First-principles data

When BaMg6Zn2 [P4/mmm] is calculated with DFT-r2SCAN, the ratio of the second-greatest to the greatest of the three principal plasma energies is 1, the share of sunlight that a flat surface absorbs is 21 %, the plasmonic quality −ε1/ε2 at 1064 nm is 0.72, the reflectance at 1064 nm is 78 % and the contrast of the reflectance between polarisations at 1064 nm is 2 points.
When OSiZr3 [Cmcm, No. 63] is calculated with isotropic Eliashberg theory in r²SCAN, the superconducting temperature by isotropic Eliashberg theory is 0.0 K.
We ran derived from AMSET without the carriers' screening of phonons (r²SCAN's bands fitted to HSE06's, with spin-orbit coupling), and from the phonons' Boltzmann equation (r²SCAN+rVV10) on AgIn3P2Te2 [P-4m2, No. 115] and found that its peak figure of merit with electrons at 300 K for the calculated lattice is 0.086.
When Ge2Se [Cmcm, No. 63] is calculated with HSE06 with spin-orbit coupling, the inversion energy by HSE06 (negative if inverted) is -0.35 eV, the band gap by HSE06 with spin-orbit coupling is 0.00 eV and the topological band gap by HSE06 is 0.00 eV.
We ran DFT-r2SCAN on Co5Ge3La [Cmcm, No. 63] and found that its density is 7.95 g/cm³, its energy above competing phases is 46 meV/atom, its cohesive energy is 4.63 eV/atom and its states at Fermi level is 0.37 per eV per atom.
We ran DFT-r2SCAN on BiCaF6Na [P3, No. 143] and found that its density is 5.56 g/cm³, its energy above competing phases is -4 meV/atom and its cohesive energy is 4.45 eV/atom.
When KV3O7 [Pmmn] is calculated with DFT-r2SCAN, the shear modulus is 26 GPa and the Young's modulus is 62 GPa.
We ran ensemble Monte Carlo (on r²SCAN's valleys corrected by HSE06) on AgZn2GaS4 [I-4] (bands: hse06, direction: fastest, kelvin: 300, field: 20, length: 50) and found that its mean velocity of electrons over their first 50 nm at 20 kV/cm is 0.73 10⁷ cm/s and its electron mobility along the field by Monte Carlo is 560 cm²/(V s).
We ran DFT-r2SCAN on Yb2FeS4 [Fd-3m] and found that its volume is 22.7 Å³/atom. As measured, it has a volume of 22.73 Å³/atom (diffraction).
We ran DFT-r2SCAN on AsHf2O2 [I4/mmm, No. 139] and found that its volume is 14.2 Å³/atom.
We ran DFT-HSE06 on Ge2S2Te [Cc, No. 9] and found that its calculated band gap is 1.90 eV.
When a (211)-oriented surface of Hf3Ni3Sb4 [I-43d, No. 220] (nonmagnetic calculation) is calculated with DFT-r2SCAN (remark: may be polar), the surface energy is 1.35 J/m2.
We ran DFT-r2SCAN on trirutile zinc antimonate and found that its bulk modulus is 195 GPa.
We ran r²SCAN+rVV10 on a (110)-oriented surface of Ba3Cl4F4Pb [P4mm, No. 99] and found that its surface energy is 0.58 J/m2.
When a (130)-oriented surface of BaCuTe3Y [Cmcm, No. 63] is calculated with DFT-r2SCAN, the ionization energy is 4.23 eV.
We ran DFT-r2SCAN on Ca5Sb3 [P6_3/mcm, No. 193] and found that its shear modulus is 27 GPa and its Young's modulus is 66 GPa.
We ran DFT-r2SCAN on Cs2F6Pa [Cmcm, No. 63] and found that its net magnetic moment is 0.00 μB/atom.
When a (011)-oriented surface of BO6Sc3 [Pnma, No. 62] is calculated with r²SCAN+rVV10, the surface energy is 1.68 J/m2.
When InAl7As8 [F-43m] is calculated with strained cells' levels (r²SCAN, without spin-orbit coupling), the electrons' deformation potential is 2.0 eV.
We ran Meep, on r²SCAN on OY3Zr [P4/mmm, No. 123] and found that its wire grid's extinction ratio at 193 nm is 15.3 dB and its wire grid's transmittance at 193 nm is 25 %.
When Co12Ho2Si7 [P-6, No. 174] is calculated with r²SCAN+DMFT at 600 K with a fixed double counting (remark: with mostly assumed scattering), the paramagnet's electronic thermal conductivity at 600 K by DMFT is 6.6 W/(m K).
We ran HSE06, on the structure from r²SCAN+U, of the electrons alone, at long wavelengths on CuFe2V3O12 [P-1] and found that its refractive index in HSE06 is 2.269 and its birefringence in HSE06 is 0.355.
We ran DFT-r2SCAN on a (103)-oriented surface of Hf2Hg [I4/mmm, No. 139] and found that its work function is 4.34 eV.
When MgSn2O5 [Cmcm] is calculated with DFT-r2SCAN, the lattice thermal conductivity along a at 300 K by the Boltzmann equation in r2SCAN is 11.59 W/(m K), the lattice thermal conductivity along b at 300 K by the Boltzmann equation in r2SCAN is 10.00 W/(m K), the lattice thermal conductivity along c at 300 K by the Boltzmann equation in r2SCAN is 11.86 W/(m K), the free path beyond which half of the heat is carried at 300 K by the Boltzmann equation in r2SCAN is 97.6 nm, the mean lattice thermal conductivity with one isotope of each element at 300 K by the Boltzmann equation in r2SCAN is 11.27 W/(m K) and the share of the heat-carrying phonons' scattering that is by four-phonon collisions at 300 K by the Boltzmann equation in r2SCAN is 9.3 %.
We ran G0W0 with the Bethe-Salpeter equation (from r²SCAN) on pyrite-type MgSe2 (remark: estimated for the indirect exciton, with the direct one at 3.14 eV) and found that its calculated optical gap by G0W0 and the Bethe-Salpeter equation is 2.96 eV.
When ordered Sr0.5Ca0.5Zn [Pmc2_1, No. 26] is calculated with DFT-r2SCAN, the bulk modulus is 30 GPa.
We ran r²SCAN, from the optical spectrum on manganese tetraboride [Pnnm, No. 58] and found that its plasma energy of the free electrons is 2.49 eV.
When Cl7F3Sb2 [C2, No. 5] is calculated with DFT-HSE06, the calculated least direct gap is 3.15 eV.
When Fe3Co4Ge2 [P-3m1] is calculated with DFT-r2SCAN, the density is 8.72 g/cm³, the energy above competing phases is 33 meV/atom, the cohesive energy is 4.68 eV/atom and the states at Fermi level is 0.53 per eV per atom.
When Zn2ScSbO6 [R3] is calculated with r²SCANh, the volume is 11.1 Å³/atom.
When Mn2Pd3 [I4/mmm, No. 139] is calculated with DFT-r2SCAN, the formation energy is -0.48 eV/atom.
We ran r²SCAN+rVV10 on a (310)-oriented surface of AsGa3Se2Te [Cm, No. 8] and found that its surface energy is 0.60 J/m2.